Computed values

Nb₄Mo(1 0 1) surface in I4/m, tetragonal, 8.8 Å thick film; HSE06; density of states N(E) averaged over approximately E_F ± 0.2 eV 0.805 states/eV per atom
WZnAl₂ in I-4m2, tetragonal, neutral zinc on the aluminum site (site 2 of 2), calculated in a cell of 36 atoms; r²SCAN+SOC; density of states N(E) averaged over approximately E_F ± 0.4 eV 0.202 states/eV per atom
La₂Rh₂Au in P4/mbm, tetragonal, neutral gold vacancy defect, calculated in a cell of 30 atoms; HSE06; density of states N(E) averaged over approximately E_F ± 0.4 eV 0.459 states/eV per atom
InAl2N2As in Cm, C substituting for N (site 1 of 4), 1 in 12; vdW-DF2; density of states N(E) averaged over approximately E_F ± 0.4 eV 0.069 states/eV per atom
Ta₄Co₃Ir₃Al₆ in Fmm2, orthorhombic; PBEsol; average distance from Ir to its 12 nearest neighbors 2.729 angstrom
Ir6Fe3Ni5 in Amm2; PBEsol; average distance from Fe to its 12 nearest neighbors 2.564 angstrom
VMoNbS₆ in Cm, monoclinic, isolated sheet, 1 monolayer; r²SCAN-L (remark: doubtful: the gap is so narrow that the bands may be crossed or inverted); theoretical direct gap E_g,dir 0.161 eV
polonium tetraiodide in P-1, triclinic, sulfur-for-iodine substitution (2-fold site), substituted fraction x = 1/24; rVV10; substitution energy E_sub 1.51 eV
ferroelectric LiTaO3 in R3c, Nb substituting for Li, 1 in 8; r²SCAN (remark: doubtful); maximum local spin moment 0.892 Bohr magnetons
Y₂Pt₆Si in R-3m, rhombohedral; SOGGA11; density of states N(E) averaged over approximately E_F ± 0.4 eV 0.349 states/eV per atom
Sr₂HfBiO₆(0 1 0) surface in P2₁/c, monoclinic, 11.9 Å thick film; PBEsol; surface formation energy 0.74 J/m2
NbGe, (001) surface slab, about 10 Å thick, with manganese in place of the outermost niobium; HSE12s; magnetic moment per atom 0.48 μB/atom
CuNi3O4 in Fmmm; HSE06; volume 10.0 A^3/atom
Ni3In in Pm-3m; PBEsol; unit cell dimension a 3.684 angstrom; vs lab value: a = 3.75 Å (powder)
Zr₂MoGe₆ in C222, orthorhombic, neutral molybdenum vacancy defect, 36-atom host supercell, chemical potentials taken from the elemental phases; SCAN (remark: doubtful: it includes the strain energy of another functional's geometry); E_form 2.50 eV
NaCl-type lithium iodide(1 1 0) surface, 6.3 Å thick film; LDA; ionisation energy 5.72 eV; vs lab value: LiI (Fm-3m): ionisation energy 7.3 eV (photoemission threshold)